## Ba<sub>2</sub>Lu<sub>2</sub>O<sub>5</sub> [P4/mmm, #123], under biaxial strain of -1.5% in the (001) plane
r²SCAN+D4 results
volume: 16.8 Å³/atom

## In3Ga5Se5S3 [P3m1]
HSE06+D3(BJ) results
volume: 24.2 Å³/atom

## NiAg5 [Cmmm]
EAM (force field) results
volume: 16.3 Å³/atom

## Co2PdNi2 [C2/m]
SevenNet-0 (machine-learned potential) results
volume: 11.9 Å³/atom

## PtRh<sub>4</sub>Au<sub>4</sub> [I4/mmm, #139]
r2SCAN results
volume: 15.7 Å³/atom

## CrHfAs<sub>2</sub> [P-3m1, #164], under biaxial strain of -2% in the (0001) plane
PBEsol results
volume: 17.2 Å³/atom

## rutile SnO<sub>2</sub> [P4<sub>2</sub>/mnm, #136], under biaxial strain of -3.6% in the (100) plane
HSE06 results
volume: 11.7 Å³/atom
lab value: unstrained SnO2 (P42/mnm): volume = 11.91 Å³/atom (diffraction)

## CdSc<sub>4</sub>Zr [P4/mmm, #123]
HISS results
volume: 24.1 Å³/atom

## Sr4ZnMg [P4/mmm]
r2SCAN results
volume: 40.3 Å³/atom

## ordered CdSn<sub>0.5</sub>Si<sub>0.5</sub>As<sub>0.5</sub>Sb<sub>1.5</sub> [P1, #1]
LDA results
volume: 29.5 Å³/atom

## ZrGeO<sub>4</sub> [Cmmm, #65], under biaxial strain of +1.5% in the (001) plane
WC results
volume: 11.3 Å³/atom
lab value: unstrained ZrGeO4 (I41/a): volume = 10.41 Å³/atom (diffraction)

## Ru<sub>2</sub>Pt [R32, #155]
r²SCAN+D3(BJ)+SOC results
volume: 13.9 Å³/atom

## RbLi2As [R-3m, no. 166]
PBEsol results
volume: 24.9 Å³/atom

## Na<sub>2</sub>VI<sub>3</sub>F [Immm, #71]
HSEsol results
volume: 27.8 Å³/atom

## In<sub>2</sub>Ga<sub>2</sub>N<sub>3</sub>Sb [R3m, #160], 8 GPa
HSE12 results
volume: 16.0 Å³/atom

## ordered Cd<sub>0.5</sub>Hg<sub>0.5</sub>Te [R3m, #160]
PBEsol results
volume: 34.3 Å³/atom

## ordered Pt<sub>2</sub>Ge<sub>0.5</sub>Si<sub>0.5</sub> [P4mm, #99]
r²SCAN+rVV10 results
volume: 15.3 Å³/atom

## RbPSSe2 [Immm]
PBEsol results
volume: 29.2 Å³/atom

## TaMo3Au2 [Amm2]
HSE06 results
volume: 16.3 Å³/atom

## BaAuAs [P6<sub>3</sub>/mmc, #194]
AM05 results
volume: 26.7 Å³/atom

## SiO<sub>2</sub> [I-42d, #122]
Tersoff (force field) results
volume: 15.9 Å³/atom
lab value: SiO2 (P3121): volume = 12.58 Å³/atom (diffraction)

## Mg3Pd3In [R-3m]
r²SCAN+SOC results
volume: 18.1 Å³/atom

## VSn<sub>3</sub> [I4/mmm, #139]
HISS results
volume: 23.7 Å³/atom

## ZrCuInAl [Pmmm]
r2SCAN results
volume: 17.8 Å³/atom

## t-HfO<sub>2</sub>, 7.5 GPa
PET-OMat-S+D3(BJ) (machine-learned potential) results
volume: 10.6 Å³/atom
lab value: HfO2 (P21/c) at ambient pressure: volume = 11.53 Å³/atom (diffraction)

## BiSb<sub>3</sub>STe<sub>5</sub> [R3m, #160]
SCAN+rVV10 results
volume: 31.2 Å³/atom

## ScC<sub>2</sub> [P6/mmm, #191]
HSE06 results
volume: 8.2 Å³/atom

## ordered Mg<sub>0.25</sub>Cd<sub>0.75</sub>Se<sub>0.25</sub>Te<sub>0.75</sub> [Pmm2, #25], [010] axis strained uniaxially by -1%
optPBE-vdW results
volume: 34.1 Å³/atom

## ordered Al<sub>1.5</sub>Ga<sub>0.5</sub>O<sub>3</sub> [Pc, #7], [010] axis strained uniaxially by -1%
r2SCAN results
volume: 8.5 Å³/atom

## PtPd<sub>2</sub> [P-3m1, #164]
r²SCAN-L results
volume: 15.4 Å³/atom

## LiTaOsSn [F-43m, #216]
MS2 results
volume: 15.5 Å³/atom

## C15 NbCo2 [Fd-3m], +1% biaxial strain in the (001) plane
OFR2 results
volume: 12.3 Å³/atom
lab value: unstrained NbCo2 (Fd-3m): volume = 12.95 Å³/atom (diffraction)